crystal & space group & case & experimental value & method & remark & result \\
\hline
GaAl$_2$N$_3$ & Cm, No. 8 & - & - & PBEsol & - & lattice constant a 11.48 Å; lattice constant b 3.136 Å; lattice constant c 7.419 Å \\
ScInN2 & C2 & Zr substituting for Sc (site 1 of 3), 1 in 9 & - & PBE & - & lattice constant a 5.677 Å; lattice constant b 9.796 Å; lattice constant c 5.676 Å; mean distance from the doped site to its 6 nearest neighbours 2.264 Å; change in volume per atom 0.593 % \\
TiNbO4 & Cmmm & - & - & PBE & - & lattice constant a 6.685 Å; lattice constant b 6.826 Å; lattice constant c 2.985 Å; density 4.992 g/cm³; mean distance to the nearest neighbour 2.004 Å; shortest distance between two atoms 1.988 Å \\
α-B$_6$O & - & N$_{O}$, 25% N & - & r²SCAN & - & lattice constant a 5.392 Å; lattice constant c 12.27 Å; mean distance from the doped site to its 3 nearest neighbours 1.473 Å; change in volume per atom 0.459 % \\
BaPd$_2$SbBi & Pmm2, No. 25 & - & - & PBE & - & lattice constant a 4.868 Å; lattice constant b 4.878 Å; lattice constant c 10.97 Å \\
WMoS$_3$Se & P3m1, No. 156 & Cr$_{Mo}$, 1 in 4 & - & PBE+D3(BJ) & doubtful & lattice constant a 3.168 Å; lattice constant c 12.24 Å; mean distance from the doped site to its 6 nearest neighbours 2.380 Å; change in volume per atom -1.002 % \\
TaNb$_2$N$_3$ & P2$_1$/m, No. 11 & F$_{N}$ (next to 3 Nb and 3 Ta), 8.33% F & - & PBEsol & - & lattice constant a 5.455 Å; lattice constant b 3.080 Å; lattice constant c 7.652 Å; mean distance from the doped site to its 6 nearest neighbours 2.376 Å; change in volume per atom 1.856 % \\
1T-NiTe$_2$ & - & - & a = 3.869, c = 5.308 Å (melonite, cadmium iodide type), density = 7.65 g/cm³ (CdI2 type, powder, pycnometric density, pycnometry) & PBE & - & lattice constant a 3.903 Å; lattice constant c 5.285 Å; density 7.475 g/cm³; mean distance to the nearest neighbour 2.611 Å; shortest distance between two atoms 2.611 Å \\
Sr$_2$GaSbO$_6$ & I4/m, No. 87 & - & a = 5.54, c = 7.9 Å (B-site ordered tetragonal double perovskite, 300 K, laboratory powder XRD), density = 6.22 g/cm³ (tetragonal) & r²SCAN & - & lattice constant a 5.535 Å; lattice constant c 7.961 Å; density 6.300 g/cm³; mean distance to the nearest neighbour 2.103 Å; shortest distance between two atoms 1.975 Å \\
Fe5Co4Pt & P4/mmm & Ni substituting for Co (13-fold site), 12.5% Ni & - & PBEsol & - & lattice constant a 2.736 Å; lattice constant c 15.31 Å; mean distance from the doped site to its 13 nearest neighbours 2.570 Å; change in volume per atom 0.138 % \\
In2Ga2Al3Sb7 & Cm & - & - & r²SCAN & - & lattice constant a 7.684 Å; lattice constant b 4.437 Å; lattice constant c 25.53 Å \\
Nb2O5 & Pmmn & - & Nb2O5 (phase not stated): density = 4.55 g/cm³ & r²SCAN & - & lattice constant a 3.821 Å; lattice constant b 12.93 Å; lattice constant c 3.969 Å; density 4.501 g/cm³; mean distance to the nearest neighbour 1.858 Å; shortest distance between two atoms 1.781 Å \\
Ta$_2$NbCo$_9$ & P$\bar{3}$m1, No. 164 & - & - & PBE & - & lattice constant a 5.145 Å; lattice constant c 6.303 Å; density 11.32 g/cm³; mean distance to the nearest neighbour 2.570 Å; shortest distance between two atoms 2.570 Å \\
In2PAs & P1 & - & - & r²SCAN & - & lattice constant a 4.246 Å; lattice constant b 7.353 Å; lattice constant c 7.357 Å; density 5.146 g/cm³; mean distance to the nearest neighbour 2.579 Å; mean distance from In to its 4 nearest neighbours 2.601 Å \\
FeSe2 & Pa-3 & - & a = 5.783 Å (pyrite, synthesized under high pressure), density = 7.34 g/cm³ (dzharkenite, pyrite type, from X-ray cell) & PBEsol & - & lattice constant a 5.687 Å; density 7.721 g/cm³; mean distance to the nearest neighbour 2.356 Å; shortest distance between two atoms 2.356 Å \\
WMo$_3$Se$_2$Te$_6$ & Pmm2, No. 25 & - & - & rev-vdW-DF2 & - & lattice constant a 3.478 Å; lattice constant b 13.89 Å; lattice constant c 6.020 Å \\
Cd$_5$Zn$_5$S$_2$Te$_8$ & P1, No. 1 & Al$_{Zn}$ (site 1 of 5), 1 in 10 & - & PBEsol & - & lattice constant a 4.349 Å; lattice constant b 7.576 Å; lattice constant c 17.97 Å; mean distance from the doped site to its 4 nearest neighbours 2.677 Å; change in volume per atom 1.045 % \\
Si$_5$C$_2$Ge$_3$ & I$\bar{4}$m2, No. 119 & - & - & PBEsol & - & lattice constant a 3.579 Å; lattice constant c 25.14 Å; density 3.944 g/cm³; mean distance to the nearest neighbour 2.162 Å; shortest distance between two atoms 1.998 Å \\
FeBr$_3$ & R$\bar{3}$, No. 148 & under -2.4% of biaxial strain in the (0001) plane & unstrained FeBr3 (α-TiCl3 type, R-3): a = 6.42, c = 18.4 Å (X-ray diffraction) & rVV10 & - & lattice constant a 6.324 Å; lattice constant c 18.09 Å \\
Sr2HfRuO6 & I4/m & - & - & PBE & - & lattice constant a 5.685 Å; lattice constant c 8.131 Å \\
Mg2C2O3Se3 & C2 & F substituting for O (3-fold site), 1 in 9 & - & PBE & - & lattice constant a 8.534 Å; lattice constant b 7.938 Å; lattice constant c 6.118 Å; mean distance from the doped site to its nearest neighbour 1.504 Å; change in volume per atom 0.686 % \\
GaSBr & Pmmn & - & - & PBE+D3(BJ) & - & lattice constant a 3.542 Å; lattice constant b 5.052 Å; lattice constant c 7.667 Å; density 4.398 g/cm³; mean distance to the nearest neighbour 2.455 Å; mean spacing of the layers 7.667 Å \\
NaAgO & F$\bar{4}$3m, No. 216 & - & - & PBE & - & lattice constant a 5.705 Å; density 5.252 g/cm³; mean distance to the nearest neighbour 2.471 Å; shortest distance between two atoms 2.471 Å \\
CdZn$_4$Se$_5$ & I$\bar{4}$m2, No. 119 & - & - & PBE & - & lattice constant a 4.112 Å; lattice constant c 29.29 Å; density 5.157 g/cm³; mean distance to the nearest neighbour 2.508 Å; shortest distance between two atoms 2.488 Å \\